Calculated properties

With revPBE, we obtain for 2H delafossite CuInO2 an average volume per atom of 14.8 Å3/atom. In experiments on CuInO2 (R-3m), the volume is 13.60 Å³/atom (diffraction).
Calculations on TiRuIrAl (F-43m) with DFT (LDA) yield a ΔHf of -0.98 eV/atom.
With DFT-PBEsol, we obtain for PdRuGe (palladium ruthenium germanide) (F-43m) a DOS within ~0.2 eV of EF of 0.775 states/eV per atom, a mean Fermi speed of 4.704 10⁵ m/s, a VRH shear modulus G of 54.18 GPa, a Young's modulus E in the Hill approximation of 148.7 GPa, a Drude plasma energy ħω_p averaged over directions of 5.999 eV and a direction-averaged ρλ of 7.383 10⁻¹⁶ Ω m².
Calculations on L12 Pt3Sn (+1% biaxial strain in the (001) plane) with DFT (LDA) yield a DOS within ~0.2 eV of EF of 0.291 states/eV per atom and a mean Fermi speed of 3.171 10⁵ m/s.
Calculations on the Ti-Ru-Ag-Cu compound TiRuAgCu (I-4m2) with DFT-PBEsol yield an intrinsic resistivity at 300 K of 26.7 μΩ cm.
With DFT-PBEsol, we obtain for orthorhombic CaCl2 (Pnnm) (remark: without LO-TO splitting) a highest-frequency Γ mode without LO–TO splitting of 247 1/cm.
Calculations on Hf3NbC4 (hafnium niobium carbide) (Pm-3m) with DFT-PBEsol (remark: doubtful) yield a mixing energy relative to HfC and NbC in the Fm-3m structure of -10.45 meV/atom.
With DFT (LDA), we obtain for hexagonal CdTe (at 3 GPa) an average volume per atom of 30.8 Å3/atom. In experiments on CdTe (F-43m) at ambient pressure, the volume is 34.01 Å³/atom (diffraction).
Calculations on AlN (aluminum nitride) (+2% biaxial strain in the (0001) plane) with PET-OMat-S+D3(BJ) (machine-learned potential) yield an average volume per atom of 10.7 Å3/atom. As measured, unstrained AlN (P63mc) has a volume of 10.43 Å³/atom (diffraction).
Calculations on B2 ZrRu (-1.5% biaxial strain in the (001) plane) with DFT-PBEsol yield a phonon-limited basal-plane resistivity at 300 K of 6.069 μΩ cm, a phonon-limited resistivity along the c axis at 300 K of 6.581 μΩ cm, a λ of 0.175 and an electron MFP at 300 K of 30.77 nm.
With DFT-PBEsol, we obtain for CdZnSSe (P3m1) a ΔHf of -0.65 eV/atom.
Calculations on D022 NbPd3 with DFT (r2SCAN) yield a DOS within ~0.2 eV of EF of 0.452 states/eV per atom, a mean Fermi speed of 4.765 10⁵ m/s, a Drude plasma energy ħω_p averaged over directions of 4.518 eV, a free-carrier plasma energy in the ab plane of 4.905 eV, an ωp ∥ c of 3.622 eV and a direction-averaged ρλ of 13.44 10⁻¹⁶ Ω m².
Calculations on zinc-blende AlP (F-43m) (+1% biaxial strain in the (001) plane) with MACE-MPA-0 (machine-learned potential) yield a strain energy of 1.462 meV/atom and an avg. in-plane stress (+ = tension) of 1.127 GPa.
Calculations on rutile SnO2 (P42/mnm) (+3% biaxial strain in the (001) plane, other dimensions held) with HSE06@PBE yield a theoretical Eg^dir of 2.191 eV. Experiment gives unstrained SnO2 (rutile, P42/mnm) a band gap of 3.5 eV.
With DFT (r2SCAN), we obtain for MgGeN2 (R-3m) (+1.6% uniaxial strain along [0001], other dimensions held) a theoretical E_gap of 2.86 eV. Measurements on MgGeN2 (Pna21) find a band gap of 4.28 eV (film, optical transmittance).
Calculations on 1T-SnS2 with PBE+D3(BJ) yield a hole effective mass (harmonic mean over directions) of 0.666 m0, a VRH shear modulus G of 23.23 GPa, a Young's modulus E in the Hill approximation of 57.27 GPa, an elastic stiffness coefficient c11 of 126.4 GPa and an elastic stiffness coefficient c12 of 32.86 GPa.
With DFT-PBEsol, we obtain for CuAu-I GaAlAs2 a VRH shear modulus G of 41.11 GPa, a Young's modulus E in the Hill approximation of 103.4 GPa, an isotropic Poisson ratio (VRH) of 0.257, a theoretical Vickers hardness (Hv, empirical model) of 6.207 GPa and an aggregate compressional wave velocity VP of 5.296 km s⁻¹.
Calculations on Al2PAs (R3m) with hybrid DFT (HSE06) yield a theoretical Eg^dir of 3.007 eV.
Calculations on NaCl (sodium chloride) with PET-OMat-S (machine-learned potential) yield an average volume per atom of 23.1 Å3/atom. In experiments on it, the volume is 22.19 Å³/atom (diffraction).
With DFT-PBEsol, we obtain for delafossite AgInO2 (at 8 GPa) a VRH shear modulus G of 24.18 GPa, a Young's modulus E in the Hill approximation of 69.07 GPa, an elastic stiffness coefficient c11 of 207.7 GPa, an elastic stiffness coefficient c12 of 101.7 GPa and an elastic stiffness coefficient c13 of 125.0 GPa.
With DFT-PBEsol, we obtain for strontiofluorite (SrF2) (at 12 GPa) a compression modulus of 126 GPa. When SrF2 (Fm-3m) at ambient pressure is measured, the bulk modulus is 74 GPa.
With DFT (r2SCAN), we obtain for beta-Sn (I41/amd) a phonon-limited basal-plane resistivity at 300 K of 9.396 μΩ cm, a phonon-limited resistivity along the c axis at 300 K of 16.14 μΩ cm, a λ of 0.794 and an electron MFP at 300 K of 8.662 nm. Measurements on it find a resistivity of 9.9 μΩ cm (tetragonal, single crystal, in the basal plane, 293 K), a resistivity of 13.3 μΩ cm (tetragonal, along c, 298 K) and an electron–phonon coupling constant of 0.6 (by McMillan's formula).
Calculations on the Lu-Hg compound LuHg (Pm-3m) (on the lattice of LuAu) with r²SCAN+SOC yield a DOS within ~0.2 eV of EF of 0.540 states/eV per atom and a mean Fermi speed of 6.008 10⁵ m/s.
With WC, we obtain for B2 RhAl a DOS within ~0.2 eV of EF of 0.270 states/eV per atom and a mean Fermi speed of 5.150 10⁵ m/s.
With DFT-PBE, we obtain for Li4I3Cl (Pm-3m) (remark: doubtful) a hole effective mass (harmonic mean over directions) of 0.952 m0.
With vdW-DF-C09, we obtain for the Os-Al compound OsAl (Pm-3m) an average volume per atom of 13.6 Å3/atom.
With DFT-PBEsol, we obtain for NaMgAs (sodium magnesium arsenide) (P4/nmm) (+2% biaxial strain in the (001) plane, other dimensions held) a strain energy of 3.933 meV/atom and an avg. in-plane stress (+ = tension) of 1.549 GPa.
Calculations on BeO (Fm-3m) with DFT-PBEsol yield an energy difference ΔE with respect to the wurtzite phase of 430.6 meV/atom.
Calculations on NiSi2 (Fm-3m) (-0.75% uniaxial strain along [001]) with DFT (r2SCAN) yield a phonon-limited basal-plane resistivity at 300 K of 11.44 μΩ cm, a phonon-limited resistivity along the c axis at 300 K of 11.88 μΩ cm, a λ of 0.269 and an electron MFP at 300 K of 14.17 nm. When unstrained NiSi2 (Fm-3m) is measured, the resistivity is 50 μΩ cm (295 K) and the resistivity is 50 μΩ cm (approximate).
Calculations on L12 Ag3Mg with RPBE (remark: doubtful) yield a DOS within ~0.2 eV of EF of 0.284 states/eV per atom.
Calculations on cubic ReO3 (Pm-3m) (-1% biaxial strain in the (111) plane) with DFT (LDA) yield a mean Fermi speed of 9.048 10⁵ m/s, a Drude plasma energy ħω_p averaged over directions of 5.955 eV, a free-carrier plasma energy in the ab plane of 5.929 eV, an ωp ∥ c of 6.005 eV, a direction-averaged ρλ of 12.74 10⁻¹⁶ Ω m² and a ρ0λ within the basal plane of 12.78 10⁻¹⁶ Ω m². Experiment gives ReO3 (Pm-3m) a plasma energy of 5.5 eV (by Drude analysis of optical data, on a bulk sample). Experiment gives unstrained ReO3 (Pm-3m) a plasma energy of 5.5 eV.
With DFT-PBEsol, we obtain for ZrHfCN (P4/mmm) (on the lattice of TiHfCN) a phonon-limited basal-plane resistivity at 300 K of 8.569 μΩ cm, a phonon-limited resistivity along the c axis at 300 K of 8.505 μΩ cm, a λ of 0.378 and an electron MFP at 300 K of 13.23 nm.